## Hf4AlP [I422], substitutional Zr impurity at the Hf site, 1 of 16 replaced
WC results
density of states within about 0.4 eV of the Fermi level: 0.514 states/eV per atom

## Mg2AgGaS4 [Fmm2]
GW (G0W0@r²SCAN) results
onset of strong absorption (10 per μm): 4.608 eV
reflectance at 589 nm: 13.95 %
refractive index at 589 nm: 2.192
extinction coefficient at 589 nm: 0.000
refractive index at 193 nm: 2.584
extinction coefficient at 193 nm: 0.837

## SrCaHgP2(110) [Cmc21], 12.3 Å thick film
vdW-DF-C09 results
ionization potential: 2.82 eV

## NaCu2H2Se2O10 [C2/m]
PBEsol results
largest spin moment on one atom: 0.272 μB

## KAg3Te2(110) [C2/m], 13.0 Å thick film
HSE06 results
electron affinity: 3.10 eV

## Li2BaMg2Si2 [R-3m]
PBEsol results
lattice constant a: 4.532 Å
lattice constant c: 25.87 Å
density: 2.772 g/cm³
mean distance to the nearest neighbour: 2.791 Å
shortest distance between two atoms: 2.621 Å
experimental value: a = 4.578, c = 26.052 Å (293 K, diffraction)

## YAl2InN4 [C2/m]
PBEsol results
mean distance from Al to its 6 nearest neighbours: 2.112 Å

## TiNbAl(10-10) [P63/mmc], 7.9 Å thick film
PBEsol results
remark: doubtful
density of states within about 0.2 eV of the Fermi level: 1.042 states/eV per atom

## Au4Ag4Sn [I4/mmm], neutral Ag vacancy, 27-atom cell
HISS results
density of states within about 0.4 eV of the Fermi level: 0.228 states/eV per atom

## LaMnF5 [C2/c], neutral F vacancy (next to 1 Mn), periodic cell with 28 atoms
HSE12 results
remark: not the ground state
calculated widest gap near the Fermi level: 2.615 eV
calculated gap between filled and empty levels: 1.995 eV
net spin moment of the cell: 19 μB
largest spin moment on one atom: 4.444 μB

## Ti7NbMo2Ni2 [I4mm]
r²SCAN+rVV10 results
density of states within about 0.4 eV of the Fermi level: 1.228 states/eV per atom
energy of mixing from Ti4MoNi and Nb4MoNi in the P4/mmm structure: 6.046 meV/atom

## ScNi2Ga(110) [Fm-3m], 6.3 Å thick film
HSE12s results
density of states within about 0.2 eV of the Fermi level: 0.547 states/eV per atom

## CsKS(100) [P4/nmm], 7.6 Å thick film
r²SCAN+D3(BJ) results
calculated smallest direct gap: 1.987 eV

## scandium monotelluride [P63/mmc], substitutional Zr impurity at the Sc site, 1 of 16 replaced
r2SCAN results
substitution energy: 1.05 eV

## Pt5Ni4(001) [C2/m], 22.7 Å thick film
PBEsol results
magnetic moment: 0.45 μB/atom

## In3Se2S2 [R3m], P substituting for S (site 1 of 2), 1 in 8
r²SCAN+D3(BJ)-ATM+SOC results
density of states within about 0.4 eV of the Fermi level: 0.191 states/eV per atom

## Rb2NbCl4Br2 [I4/mmm]
r2SCAN results
elastic constant C33: 21.39 GPa
elastic constant C44: 9.74 GPa
Poisson's ratio (Hill average): 0.279
longitudinal speed of sound in a polycrystal: 2.672 km/s
transverse speed of sound in a polycrystal: 1.479 km/s
elastic Debye temperature: 157.9 K

## delafossite PtCoO2, substitutional P impurity at the O site, 1 of 14 replaced
r²SCAN+rVV10 results
substitution energy: 3.87 eV

## La4RuZn2 [C2/m], substitutional Pd impurity at the Ru site, 1 of 4 replaced
HSE06 results
remark: doubtful: it includes the strain energy of another functional's geometry
substitution energy: -0.57 eV

## La3NiIn5 [P31m]
r2SCAN results
lattice constant a: 7.686 Å
lattice constant c: 4.664 Å

## Y4CuIn [P21/m], Sr substituting for Y (12-fold site), 1 in 16
mBEEF results
remark: doubtful: it includes the strain energy of another functional's geometry
substitution energy: 0.53 eV

## Zr3O [R-3c], substitutional Nb impurity at the Zr site, 1 of 24 replaced
mBEEF results
remark: doubtful: it includes the strain energy of another functional's geometry
substitution energy: 0.98 eV

## ScGeBiTe4 [R3m], nanosheet, 1-layer slab
vdW-DF2 results
remark: doubtful: it includes the strain energy of another functional's geometry
formation energy: -0.42 eV/atom

## KBa2O6I [R-3], substitutional Ca impurity at the K site, 1 of 4 replaced
r2SCAN results
lattice constant a: 6.142 Å
lattice constant c: 14.75 Å
mean distance from the doped site to its 6 nearest neighbours: 2.353 Å
change in volume per atom: -1.268 %

## Y3MnAl3Si2(10-10) [P-62m], 17.7 Å thick film
PET-OMat-S (machine-learned potential) results
remark: not the ground state
surface energy: 1.28 J/m2

## Ti2VMo2(0001) [R-3m], 9.0 Å thick film
HSEsol results
calculated band gap: 0.00 eV

## AuZn(001) [P213], 7.5 Å thick film
HSE06 results
work function: 4.66 eV

## La2FeSnO6 [R-3]
WC results
remark: not the ground state
largest spin moment on one atom: 3.559 μB

## YNi2Cu [R-3m], (11-20) surface, 6.1 Å film
r2SCAN results
mean distance to the nearest neighbour: 2.438 Å
distance between the film's outermost nuclei: 4.075 Å
shortest distance between two atoms: 2.334 Å

## V2GaC [P63/mmc], (10-10) surface, 7.5 Å film
HSE06 results
density of states within about 0.2 eV of the Fermi level: 0.476 states/eV per atom

## Sr3Cd2P4(010) [C2/m], 8.6 Å thick film
LDA results
ionization potential: 3.02 eV

## Rb2LiLuCl6 [Fm-3m], neutral Cl vacancy, relative to the pure elements, supercell of 40 atoms
SevenNet-0 (machine-learned potential) results
formation energy: 2.63 eV